Calculated properties

Within HSE, H6 In1 O6 P3 (R-3) is found to have a theoretical direct gap Eg^dir of 6.64 eV.
Within r2SCAN+rVV10, Be2 F6 Sn1 (C2) is found to have a lowest optic-mode frequency ω_opt,min of 93 cm^-1, an ω_max(Γ) with LO–TO splitting of 960 cm^-1 and a combined spectral width of the hyperbolic regions of 407 cm^-1.
Within r²SCAN, Hg4 Rb1 Y1 (P6/mmm) is found to have an electrical resistivity due to phonon scattering at 300 K along the least resistive direction of 50.74 μΩ-cm, a maximum-to-minimum directional resistivity ratio of 4.87, a phonon-limited resistivity at 77 K from the Ziman formula (r2SCAN) of 16.12 μΩ-cm, a r2SCAN relative temperature coefficient of the electron-phonon resistivity, d(ln ρ)/dT, at 300 K of 0.34 % per K, a Drude momentum relaxation time at T = 300 K calculated with r²SCAN of 6.9 fs and an intraband plasma energy at the r2SCAN level of 3.21 eV.
F3 Sc1 (P6/mmm) was studied in Boltzmann equation in r2SCAN, where its orientationally averaged κ_lat at 300 K from r2SCAN equals 3.2 W/(m·K). When F3 Sc1 (Pm-3m) is measured, the thermal conductivity is 9.6 W/(m K) (single crystal, 300 K, absolute steady-state axial heat flow).
Within r²SCAN, Cu1 Nb10 Ti1 (P3m1) is found to have a V/N of 17.4 Å^3/atom.
Within r2SCAN, for the best-conducting or the mean polarisation, W3SiP2 (Amm2) (wavelength: 633, thickness: 10) is found to have a lowest plasmon energy (best-conducting or mean polarization) of 23.27 eV.
Within rev-vdW-DF2, F6 Hg2 Sn1 (P-1) is found to have a theoretical VBM–CBM gap of 2.31 eV.
Within HSE06+D3, C3 Cl3 N3 (C2/c) is found to have a formation energy of -0.02 eV per atom.
Bi2 Pt1 Ti3 Zr3 (P-62m) was studied in GGA-PBEsol, where its resistivity of a square wire of width 8 nm at 300 K equals 58.2 μΩ-cm.
NaPa3O8 (I4/mmm) was studied in r²SCAN, where its electronic contribution to the dielectric constant equals 5.37.
Within GGA-PBEsol, La2AlSi2 (Immm) is found to have an electrical resistivity due to phonon scattering at 300 K along the least resistive direction of 45.64 μΩ-cm, a maximum-to-minimum directional resistivity ratio of 1.85, a phonon-limited electrical resistivity at 77 K from the Ziman formula of 9.55 μΩ-cm, a relative temperature coefficient of the electron-phonon resistivity, d(ln ρ)/dT, at 300 K of 0.37 % per K, an electron mean free time in the Drude model at 300 K of 6.2 fs and a PBEsol plasma energy of 3.57 eV.
Al2 Mn1 Rh1 (P4/mmm) was studied in r²SCAN, where its largest atomic magnetic moment equals 3.15 μB, its magnetic polarization J equals 0.00 T, its magnitude of the spin polarization at the Fermi level equals 0.0 % and its E(lowest non-FM order) − E(FM) equals -26.5 meV per magnetic atom.
B1 H4 Li1 (P42/nmc) was studied in r²SCAN, where its net magnetization equals 0.00 Bohr magnetons per atom.
Ba1 Ga1 Si1 (P63/mmc) was studied in r2SCAN+rVV10, where its net magnetization equals 0.00 Bohr magnetons per atom.
Within phonons alone in PBEsol, at 300 K, Bi1 Ru1 Zr1 (F-43m) is found to have an electron MFP at 300 K of 2.0 nm.
NaCaNi2N2 (P-4m2) was studied in r²SCAN, where its ρ(300 K) equals 3.4 μΩ-cm.
hexagonal CsMgCl3 (P63/mmc) was studied in r²SCAN, where its V/N equals 28.5 Å^3/atom.
ordered Rb0.5Na0.5PO3 (P1) was studied in HSE, where its theoretical direct gap Eg^dir equals 6.89 eV.
Within r2SCAN+rVV10, SrAl2Te4 (I422) is found to have a m*_DOS,e of 0.30 mₑ, an effective electron mass mn* in the direction of lowest mass of 0.27 mₑ, a m*e along the heaviest axis of 0.33 mₑ, an energy separation to the next conduction band at the CBM of 1.61 eV, a valence-band DOS effective mass of 1.25 mₑ and an effective hole mass mh* along the direction of smallest mass of 0.41 mₑ.
Bi1 Na1 O6 Ti2 (I4mm) was studied in r²SCAN, where its density equals 5.57 g/cm^3 and its cohesive energy per atom equals 5.62 eV per atom. In experiments on Na0.5Bi0.5TiO3 (alloy, rhombohedral perovskite, R3c), the density is 6.01 g/cm³ (ceramic, X-ray density, powder XRD Rietveld).
Within r²SCAN, Er5Ga3 (P63/mcm) is found to have a formation energy of -0.58 eV per atom.
Ba3 N4 (C2) (wavelength: 633, thickness: 10) was studied in r2SCAN, for the best-conducting or the mean polarisation, where its lowest plasmon energy (best-conducting or mean polarization) equals 3.18 eV.
Within r²SCAN, Cl1 Cu1 O2 Sr2 (R-3m) is found to have a net magnetization of 0.00 Bohr magnetons per atom.
TlHCO2 (C2/c) was studied in r²SCAN, where its net magnetization equals 0.00 Bohr magnetons per atom.